Simulation summary

Calculations on AuCu3-type ScIn3 (Pm-3m) with GGA-PBEsol yield a V/N of 22 Å³ per atom. When it is measured, the volume is 22.18 Å³/atom (diffraction).
With PBE0@PBE, we obtain for Al2As2InSb (I-4m2) (with the lattice vectors of GaAl2As2Sb) a calculated electronic band gap of 2.3 eV.
With GGA-PBEsol, we obtain for Sr4H4Br3Cl (I4mm) a D_calc of 4.267 g cm⁻³, a mean nearest-neighbor separation of 2.694 Å, a unit-cell edge length a of 5.870 Å, a c of 14.22 Å, an average bond length from Cl to its 9 closest atoms of 3.162 Å and an average bond length from Br to its 9 closest atoms of 3.205 Å.
With HSE06@PBE, we obtain for lithium borocarbide (LiBC) (P6_3/mmc) (at 6 gigapascals) a calculated min. direct gap of 1.984 eV.
With PET-OMat-S (machine-learned potential), we obtain for Zr2Ag (I4/mmm) (+1.5% biaxial strain in the (001) plane, other dimensions held) a lowest Γ-point phonon frequency excluding acoustic modes (imaginary reported as negative) of 102.1 cm⁻¹.
With DFT-LDA, we obtain for In2PSb (P-4m2) (remark: without LO-TO splitting) a maximum zone-center phonon frequency (no LO-TO splitting) of 286 cm⁻¹.
With DFT-LDA, we obtain for As4CaFe4Sr (Cmmm) an electronic density of states near the Fermi level (within about 0.4 eV) of 0.653 states/eV per atom, a G_VRH of 59.56 GPa, a VRH-averaged elastic modulus E of 148.0 GPa, a frequency of the highest optical mode at Γ in the computed cell of 338.1 cm⁻¹, an alloy formation enthalpy from the I4/mmm parent compounds SrFe2As2 and CaFe2As2 of 9.620 meV/atom and a ν_H of 0.243.
With GGA-PBEsol, we obtain for MgZn3Se4 (Cm) a D_calc of 4.772 g cm⁻³, a mean nearest-neighbor separation of 2.455 Å, a unit-cell edge length a of 14.96 Å, a cell parameter along the b axis of 4.032 Å, a c of 6.991 Å and a ∠(a, c) of the conventional cell of 117.8 degrees.
Calculations on PbF2 (Fm-3m) (at 5 GPa) with GGA-PBEsol yield a bulk modulus B_0 of 100 GPa. Experimentally, PbF2 (Fm-3m) has a bulk modulus of 64 GPa (neutron diffraction under pressure).
With B3PW91, we obtain for rocksalt barium selenide (Fm-3m) (at 2 gigapascals) a calculated electronic band gap of 3.1 eV. When BaSe (NaCl type, Fm-3m) at ambient pressure is measured, the band gap is 3.42 eV (single crystal, 2 K, indirect, X conduction band to Γ valence band).
With r²SCAN, we obtain for CaSiO3 (R-3c) a V/N of 14 Å³ per atom. When CaSiO3 (P-1) is measured, the volume is 13.23 Å³/atom (diffraction).
Calculations on L12 Pt3Sn (Pm-3m) with GGA-PBEsol yield an elastic stiffness c44 of 79.23 GPa, a ν_H of 0.364, a speed of sound (longitudinal, polycrystalline) of 4.221 km/s, a polycrystalline transverse sound velocity of 1.953 km/s and a Debye temperature Θ_D from the average sound velocity of 259.5 K.
Calculations on Cl3CsZn (Pm-3m) with MACE-MPA-0+D3(BJ) (machine-learned potential) yield a ΔE_f of -1.7 eV per atom.
With GGA-PBEsol, we obtain for geikielite (MgTiO3) (R-3) a calculated electronic band gap of 3.6 eV. In the lab, MgTiO3 (R-3) shows a band gap of 3.7 eV (298 K).
Calculations on WC-type zirconium monosulfide (P-6m2) with r²SCAN yield an electronic density of states near the Fermi level (within about 0.2 eV) of 0.082 states/eV per atom.
With GGA-PBEsol, we obtain for half-Heusler lithium zinc phosphide (at 4 gigapascals) (remark: without LO-TO splitting) a maximum zone-center phonon frequency (no LO-TO splitting) of 409 cm⁻¹. In the lab, LiZnP (F-43m) at ambient pressure shows a highest zone-centre phonon of 363 cm⁻¹ (Raman scattering).
With WC, we obtain for antifluorite lithium selenide (Fm-3m) (at 8 gigapascals) a reciprocal of the direction-averaged inverse hole effective mass of 0.515 mₑ.
Calculations on LaZn5 (P6/mmm) with GGA-PBEsol yield a unit-cell edge length a of 5.358 Å, a c of 4.199 Å, a D_calc of 7.411 g cm⁻³ and a mean nearest-neighbor separation of 2.688 Å. Measurements on it find a = 5.44, c = 4.24 Å (D2d).
Calculations on B2 cobalt aluminide (Pm-3m) with GGA-PBEsol yield a bulk modulus B_0 of 196 GPa. In experiments on CoAl (Pm-3m), the bulk modulus is 162 GPa.
With PET-OMat-S (machine-learned potential), we obtain for TaRuN (P4/nmm) a ΔE_f of -0.6 eV per atom.
Calculations on MgGeN2 (R-3m) (+1.6% uniaxial strain along [0001], other dimensions held) with GGA-PBEsol yield a ΔE vs. the undeformed cell of 3.046 meV/atom and a tension-positive uniaxial stress of 6.725 GPa.
With DFT-LDA, we obtain for CdS2Zn (P-4m2) a V/N of 21 Å³ per atom.
With r²SCAN, we obtain for Mo2Nb (I4/mmm) a calculated electronic band gap of 0.0 eV.
Calculations on Cu (Fm-3m) with GGA-PBE yield an electronic density of states near the Fermi level (within about 0.4 eV) of 0.335 states/eV per atom.